When the Au5Cu2(001) surface (space group C2/c) (10.9 Å slab) is calculated with DFT-HSE06 (remark: doubtful: the cells may differ in a second way, such as a distortion that only some of them made, so their differences needn't come from the stated change), the E_vac − EF is 4.93 eV.
We ran AM05 on a (001) film of In6GaBi2 (about 8 Å thick (on the ordered crystal's own axes)) and found that its E_vac − EF is 3.52 eV.
As measured, VSe2 (P-3m1) has a work function of 5 eV (film, 1 layer, 300 K, synchrotron photoemission). When an isolated sheet of vanadium diselenide (space group P-6m2) (2-layer-thick film) is calculated with rVV10, the E_vac − EF is 5.46 eV.
We ran DFT-PBEsol on the (110) surface of Sc2NiGa (space group P4/mmm) (4.5 Å film) and found that its E_vac − EF is 3.53 eV.